Within DFT (r2SCAN), Ti3Al (space group P63/mmc) is found to have an average volume per atom of 17 Å3/atom. Measurements on it find a volume of 16.72 Å³/atom (300 K, diffraction).
cadmium tantalum oxide (CdTaO₃) (space group Pm-3m) (on the lattice of HgTaO3) was studied in DFT (PBE), where its calculated bandgap energy equals 0.0 eV.